monoclinic AsInTe₃ in P2₁/c by r2SCAN+rVV10 => mean atomic volume 34.5 Å³ per atom
monoclinic N₃TaTi in P2₁/c by HSE06 => net spin moment 0.00 μB/atom
triclinic Ba₃F₃₂La₈Sb in P1 by PBE0 => mean atomic volume 14.8 Å³ per atom
cubic As₄Si₃ in P-43m, anion: As by r²SCAN => reaction energy for hydrolysis to AsH₃ -1.49 eV per H₂O
monoclinic ordered NiGe₀.₅Si₀.₅ in P2₁/m by r²SCAN => rms electron velocity at the Fermi level 7.08 10⁵ m/s, ħω_p,a 5.54 eV, intraband plasma frequency for b-axis polarisation 5.52 eV, c-axis plasma energy ħω_p 4.74 eV
tetragonal AlIn₂Sb₃ in I-4m2, phosphorus at an interstitial site (Pᵢ) by r2SCAN+rVV10, against HSE06's band edges => donor depth below E_c 0.44 eV, acceptor level position above E_v 0.50 eV, min(E_T − E_V, E_C − E_T) for the deepest defect level 0.44 eV
monoclinic O₁₀TlV₄ in C2/m by r²SCAN => calculated energy band gap 0.00 eV
orthorhombic Ba₆F₂₆Mg₇ in Immm by DD-r2SCANH with spin-orbit coupling => calculated energy band gap 12.61 eV
rhombohedral Ba₉O₂₄Si₆Y₂ in R-3 by r2SCAN, harmonic => minimum optical phonon frequency at q = 0 (r2SCAN, imaginary given as negative) 28 1/cm, r2SCAN maximum zone-center phonon frequency without the nonanalytic correction 1000 1/cm, r2SCAN frequency of the softest cell-doubling mode (imaginary shown as negative) -22 1/cm, frequency of the most unstable phonon mode from r2SCAN (negative, or 0 if all modes are stable) -22 1/cm, upper limit of the r2SCAN phonon spectrum 1061 1/cm
tetragonal B₂Co₂Nd (001) in I4/mmm, slab: large by learned potential, on a structure that it relaxed and DFT didn't => MLIP adsorption energy of CO at the MLIP-relaxed geometry, without DFT relaxation -1.74 eV
triclinic Gd₇O₂₆Ti₈ in P1 by r2SCAN+U => incompressibility 127 GPa
hexagonal Cd₃Gd in P6₃/mmc by r²SCAN => net spin moment 0.00 μB/atom
monoclinic HLiO₃PRb in C2 by r2SCAN+rVV10 => incompressibility 36 GPa
triclinic CoF₄₈In₈P₇ (1-10) in P-1 by r²SCAN (remark: perhaps lowered by a distortion) => surface formation energy 0.12 J/m^2
tetragonal FeGe₃La (213) in I4mm by r²SCAN => surface formation energy 1.10 J/m^2
orthorhombic CaO₄Sc₂ in Pnma by an estimate of Ce³⁺'s light (PBEsol ΔSCF and a learned potential's force constants) => estimated ΔE_Stokes(Ce³⁺) 0.41 eV, est. emission FWHM per band (Ce³⁺ doublet, 300 K) 260 meV
rhombohedral B₂GeO₆Pb (0001) in R-3 by r²SCAN => ionization potential 5.45 eV
B2 OsZr by r²SCAN => crystal density 13.33 g/cm³, energy relative to the most stable decomposition products -114 meV per atom, cohesive energy E_c 7.53 eV atom⁻¹, density of states at the Fermi level 0.18 per eV per atom
triclinic Li₄O₁₀V₅ in P1 by r2SCAN+U => crystal density 4.11 g/cm³, energy relative to the most stable decomposition products 42 meV per atom
monoclinic B₂FeRhRu₄Ti₂ (10-1) in P2/m by r²SCAN => energy of adsorption of H₂O (r²SCAN meta-GGA) -1.07 eV, energy of adsorption of NH₃ (r²SCAN meta-GGA) -1.29 eV, ΔE_ad(H₂O) − ΔE_ad(NH₃) from DFT with r²SCAN 0.213 eV
chalcopyrite AgAlS₂ by HSE06 => E_form of the lowest-energy stoichiometric antisite pair 2.19 eV
rhombohedral Ba₇Ca₂Mn₅O₂₀ in R-3m by r2SCAN+U => surface oxygen vacancy formation energy 2.49 eV
hexagonal Hf₅NSi₃ (11-22) in P6₃/mcm by the study of adsorption in BEEF-vdW (on RPBE's structures) => BEEF-vdW ensemble uncertainty in the H adsorption energy 0.07 eV
orthorhombic Ag₂BaS₄Sn in I222 by HSE06 => N_v*K* for holes (HSE06) 1.0, HSE06 hole effective mass along the lightest direction 0.37 m_e, HSE06 hole effective mass along the heaviest direction 0.79 m_e, minimum vertical separation between the two highest valence bands near the VBM (HSE06) 1.86 eV, assured hole complexity factor calculated with the HSE06 hybrid functional 1.0, assured DOS mass m_d* for holes from HSE06 0.47 m_e
cubic CuPt₇ (111) in Fm-3m by r²SCAN => energy of carbon adsorption with the regularized-restored SCAN (r²SCAN) functional 1.414 eV, energy of adsorption of CH₃ (r²SCAN meta-GGA) 0.26 eV, difference in adsorption energy (C minus CH₃) at the r2SCAN level 1.15 eV
tetragonal CdLi₂SiTe₄ in I-4 by r2SCAN+rVV10 => net spin moment 0.00 μB/atom
cubic B₆Co₂₀Mn₃ in Fm-3m by r²SCAN => particle elongation (Gibbs–Wulff construction) 1, flatness of the crystal's equilibrium form 1, mean surface energy of the equilibrium morphology 2.49 J/m^2, formation energy E_f of 5 nm NPs 0.055 eV atom⁻¹, Wulff crystal sphericity 0.98, {100} Wulff area fraction 6 %
triclinic Mg₆Ni (1-20) in P-1, no spin by r²SCAN => surface formation energy 0.77 J/m^2
monoclinic CrKS₄Zr in P2/m by r2SCAN+rVV10 => incompressibility 39 GPa
stannite-type CdCu₂SiTe₄ by HSE06 => calculated smallest direct band-gap energy E_g,dir 1.29 eV
Ba2PtSb2 in C2/m, (20-1) surface by r2SCAN+rVV10 => surface formation energy 0.58 J/m^2
ZB InP by an optimally tuned hybrid with spin-orbit coupling => calculated energy band gap 1.39 eV [experiment: band gap = 1.35 eV (300 K)]